With rSCAN, we obtain for TaPd7 (I4/mmm) (+3% biaxial strain in the (110) plane) a calculated E_g of 0.00 eV.
Calculations on CO2 (Pbcn, orthorhombic) ((100) in-plane biaxial strain of -1.5%) with LDA yield a calculated E_g of 6.32 eV.
With WC, we obtain for Ti3Si4C7 (R3m, rhombohedral) (under 1.5 GPa pressure) a calculated E_g of 0.83 eV.
Calculations on I (I4/mmm, tetragonal) (under 6 GPa pressure) with rev-vdW-DF2 yield a calculated E_g of 0.00 eV. Measurements on I2 (orthorhombic) at ambient pressure find a band gap of 1.3 eV (approximate value).
With LMBJ, we obtain for Sn4S3Se (Amm2, orthorhombic) (in the unit cell of Pb4S3Se) a calculated E_g of 1.17 eV. As measured, SnS0.75Se0.25 (alloy, orthorhombic, Pnma) has a smallest direct gap of 1.2 eV (film, UV-Vis transmission).
With vdW-DF-C09, we obtain for Zr5Te4 (I4/m, tetragonal) ((001) in-plane biaxial strain of +1.6%) a calculated E_g of 0.00 eV.
With HSE06+D3, we obtain for Sn4GeS4Se6 (P3m1, trigonal) a calculated E_g of 0.65 eV.
With r²SCAN, we obtain for FeGaO3 (P63/mmc, hexagonal) (moments alternating up-down-up-down) a calculated E_g of 1.22 eV. In the lab, FeGaO3 (Pna21) shows a band gap of 2.7 eV (approximate value, photocatalyst sample).
Calculations on Pt2CoNiAl4 (P4mm, tetragonal) with HSE12 yield a calculated E_g of 0.00 eV.
Calculations on InAlAs2 (P3m1, trigonal) ((11-20) in-plane biaxial strain of -2%) with TASK yield a calculated E_g of 1.86 eV.
Calculations on NiAl (P213, cubic) with HSE06 yield a calculated E_g of 0.00 eV. When NiAl (CsCl structure, Pm-3m) is measured, the band gap is 0 eV (metallic, no gap).
With PBEsol, we obtain for SrCaS2O8 (R-3, rhombohedral) (uniaxial [0001] strain of -1.6%) a calculated E_g of 6.12 eV.
With PBEsol+DMFT, we obtain for GaVS4 (Pnc2, orthorhombic) a calculated E_g of 0.00 eV.
With MGGAC, we obtain for tetragonal CHN (I4mm, tetragonal) a calculated E_g of 7.68 eV.
Calculations on Au2AlAsSe4 (I-4) with HSE12s yield a calculated E_g of 1.32 eV.
With HSE06+D3, we obtain for C4OS5 (Pc, monoclinic) (under 4 GPa pressure) a calculated E_g of 2.05 eV.
With GFN1-xTB (tight binding), we obtain for 1T-NbS2 (P-3m1) (at 2 GPa) a calculated E_g of 0.00 eV. Experimentally, NbS2 (phase not stated) at ambient pressure has a band gap of 0 eV (a metal, no gap).
Calculations on Ta3SBr7 (Cm, monoclinic) (uniaxial [010] strain of +3%) with HSE06+D3(BJ) yield a calculated E_g of 1.58 eV.
Calculations on mixed-valence perovskite CsAuBr3 ((001) in-plane biaxial strain of -0.8%) with HSE06@PBE yield a calculated E_g of 0.95 eV. When unstrained CsAuBr3 (I4/mmm) is measured, the band gap is 1.6 eV (optical measurement).
With HSEsol+SOC, we obtain for TlSe-type InGaSe2 ((001) in-plane biaxial strain of +3.6%) (remark: doubtful: the gap is so narrow that the bands may be crossed or inverted) a calculated E_g of 0.11 eV.
With HSE06, we obtain for In4Al2N3As3 (P3m1, trigonal) (in the unit cell of In4Ga2N3As3) a calculated E_g of 0.00 eV.
Calculations on FeNi3S4 (P-43m, cubic) with MGGAC (remark: doubtful) yield a calculated E_g of 0.00 eV.
Calculations on LiMgPdSn-type MnFeCoGa ((001) in-plane biaxial strain of -0.75%) with PBEsol+DMFT yield a calculated E_g of 0.00 eV.
With PBEsol, we obtain for YSc3AlN5 (Imm2) a calculated E_g of 0.15 eV.